Computed values

| formula | space group | case | functional | remark | result | measured |
|---|---|---|---|---|---|---|
| Nb₂Ti₃V₄ | P3̄m1 | +1% biaxial strain in the (0001) plane | DFT (r2SCAN) | - | density of states within about 0.2 eV of the Fermi energy 1.145 states/eV per atom; E_strained − E_unstrained 1.747 meV per atom; mean in-plane stress (negative in compression) 1.727 GPa | - |
| MgMnPt₂N | P4/mmm | - | DFT (PBEsol) | not the ground state; doubtful | total magnetic moment per atom 0.59 μB/atom | - |
| V₂Mn₃CoPb₂ | R3m | - | DFT (r2SCAN) | - | mean atomic volume 13.8 Å^3/atom | - |
| HfTi₂SiO₈ | Immm | - | DFT (r2SCAN) | - | hole effective mass (harmonic mean over directions) 1.744 m_0 | - |
| CaNiBr₆ | R3̄ | - | hybrid DFT (HSE06) | - | ρ 4.252 g cm⁻³; mean nearest-neighbour (NN) spacing 2.458 angstrom; lattice parameter a 6.559 angstrom; unit-cell edge length c 18.18 angstrom; avg. 1NN shell distance (Br site) 2.384 angstrom | - |
| Bi₂GeO₅ | Cmc2₁ | -3.6% uniaxial strain along [010] | MACE-MPA-0 (machine-learned potential) | - | mean atomic volume 15.0 Å^3/atom | unstrained Bi2GeO5 (Cmc21): volume 14.46 Å³/atom (diffraction) |
| Sn₃S₄Te₂ | P3m1 | on the lattice of Mo3S4Te2 | HSEsol | - | theoretical band gap 0.00 eV | - |
| Sn₄SbAs₂ | P1 | - | DFT (PBEsol) | - | mean atomic volume 29.4 Å^3/atom | - |
| AuAlSnSe₄ | I4̄ | - | DFT (r2SCAN) | - | elastic stiffness c13 31.08 GPa; elastic stiffness c33 53.35 GPa; elastic stiffness c44 14.28 GPa; ν_VRH 0.330; longitudinal acoustic velocity (polycrystalline average) 3.032 km/s; transverse wave speed cT in a polycrystalline solid 1.527 km/s | - |
| chalcopyrite CuBSe₂ | I4̄2d | at 3 GPa | hybrid DFT (HSE06) | - | theoretical band gap 2.33 eV | - |
| Cd₆S₂SeTe₃ | Cm | - | mTASK | - | conduction-band effective mass 0.17 m_0 | - |
| Cu2O | Imma | +1% biaxial strain in the (010) plane | DFT (r2SCAN) | doubtful: the gap is so narrow that the bands may be crossed or inverted | theoretical direct gap Eg,dir 0.282 eV | unstrained Cu2O (Pn-3m): band gap 2.17 eV (300 K, direct) |
| Pt₂In₃ | P3̄m1 | -3% uniaxial strain along [0001] | optB86b-vdW | - | density of states within about 0.2 eV of the Fermi energy 0.252 states/eV per atom | - |
| Ag₄CuIn₅ | P3m1 | - | DFT (r2SCAN) | - | lattice parameter a 3.202 angstrom; unit-cell edge length c 22.85 angstrom; ρ 8.751 g cm⁻³; mean nearest-neighbour (NN) spacing 2.877 angstrom | - |
| Tl₂Te | P3̄m1 | +1.5% biaxial strain in the (0001) plane | hybrid DFT (HSE06) | - | theoretical band gap 0.48 eV | - |
| AlB2-type PuB2 | P6/mmm | +1% uniaxial strain along [0001] | hybrid DFT (HSE06) | not the ground state | density of states within about 0.2 eV of the Fermi energy 0.463 states/eV per atom; spin polarization ratio near the Fermi energy 22.31 %; largest on-site spin moment 4.348 μ_B | - |